Experiment gives CsCuCl3 (hexagonal, P6122) an optical gap of 2.2 eV (film, 298 K, direct, UV-Vis Tauc plot). Within HSE06, CsCuCl3 (C2221) (+1% biaxial strain in the (001) plane) is found to have a calculated energy band gap of 0.74 eV.
In experiments on unstrained InAs (sphalerite, F-43m), the band gap is 0.36 eV (at Γ). cubic indium monoarsenide (F$\bar{4}$3m, #216) (under uniaxial strain of +0.75% in the [111] direction) was studied in HSE06, where its calculated energy band gap equals 0.35 eV.
matlockite-type calcium hydride bromide (under biaxial strain of +2% in the (001) plane, other dimensions fixed) was studied in GW (G0W0@PBE), where its calculated energy band gap equals 6.15 eV.
Within HSE06+D3(BJ), the magnesium hafnium titanium oxide Mg$_4$HfTiO$_8$ (C2/m, #12) is found to have a calculated energy band gap of 4.67 eV.
Measurements on BiNbO4 (phase not stated) find a band gap of 3.5 eV. Within HSE06@PBE, bismuth orthoniobate (BiNbO$_4$) (Cmmm, #65) is found to have a calculated energy band gap of 2.77 eV.
Sr$_2$AlSbO$_6$ (Fm$\bar{3}$m, #225) was studied in HSE06@PBE, where its calculated energy band gap equals 4.13 eV.
Within r²SCAN, the lanthanum yttrium silicide La$_2$Y$_2$Si$_3$ (P$\bar{6}$m2, #187) is found to have a calculated energy band gap of 0.00 eV.
AlSbO3 (Pm-3m) was studied in PBE, where its calculated energy band gap equals 1.15 eV.
the cadmium zinc tin oxide CdZnSn$_2$O$_6$ (R3, #146) (R3-ordered, unlike-pair fraction 23%) was studied in PBE (remark: doubtful: the gap is so narrow that the bands may be crossed or inverted), where its calculated energy band gap equals 0.02 eV.
WMoSeTe$_3$ (P3m1, #156) was studied in HSE06@PBE, where its calculated energy band gap equals 1.05 eV.
Within PBEsol, the Ag-Ni-Sn compound Ag$_2$Ni$_3$Sn$_2$ (C2/m, #12) (-1.2% equibiaxial strain in (001)) is found to have a calculated energy band gap of 0.00 eV.
Within revPBE, the sodium lithium antimonide Na$_3$Li$_3$Sb$_2$ (P3m1, #156) (in the unit cell of Na$_3$Li$_3$As$_2$) is found to have a calculated energy band gap of 0.77 eV.
the tantalum niobium oxide TaNbO$_5$ (Pm, #6) (under uniaxial strain of +3% in the [001] direction) was studied in HSE06@PBE, where its calculated energy band gap equals 3.83 eV.
A two-dimensional crystal of gallium monoselenide (GaSe) was studied in r²SCAN, where its calculated energy band gap equals 2.49 eV.
Within HSE06@PBE, Li$_6$S$_2$ClI (P4/mmm, #123) is found to have a calculated energy band gap of 4.67 eV.
Within B3PW91, PbSnSTe (R3m, #160) (P = 0.5 GPa) (remark: doubtful: the step to a band edge, which was taken from another method's bands, may not hold here) is found to have a calculated energy band gap of 0.89 eV.
Within rev-vdW-DF2, MnTiO$_2$Br$_2$ (Pmm2, #25) (under biaxial strain of +2% in the (001) plane, other dimensions fixed) is found to have a calculated energy band gap of 0.00 eV.
CuHfTiBi3 (Pmm2) (+6.75% shear strain between [001] and [100]) was studied in PBE, where its calculated energy band gap equals 0.00 eV.
Within PBE, the magnesium aluminum nitride Mg$_3$Al$_2$N$_4$ (C2/c, #15) (+3% equibiaxial strain in (100)) is found to have a calculated energy band gap of 2.39 eV.
In$_2$PAs (R3m, #160) was studied in HSE06+D3(BJ), where its calculated energy band gap equals 0.83 eV.
When unstrained Y2O3 (bixbyite, Ia-3) is measured, the band gap is 5.5 eV. A-type yttrium sesquioxide (P$\bar{3}$m1, #164) (-2% equibiaxial strain in (10$\bar{1}$0)) was studied in r²SCAN, where its calculated energy band gap equals 4.71 eV.
When ZnSnO3 (phase not stated) is measured, the band gap is 3.5 eV (1e+20 carriers per cm³). zinc tin trioxide (ZnSnO$_3$) (R32, #155) (under biaxial strain of +2.4% in the (0001) plane, other dimensions fixed) was studied in RPBE, where its calculated energy band gap equals 0.87 eV.
Within PBEsol, the Ag-Sn compound AgSn$_4$ (P$\bar{6}$m2, #187) is found to have a calculated energy band gap of 0.00 eV.
Within HSE06@PBE, CaCdAsI (Pmm2, #25) (in the unit cell of CaZnAsI) is found to have a calculated energy band gap of 1.72 eV.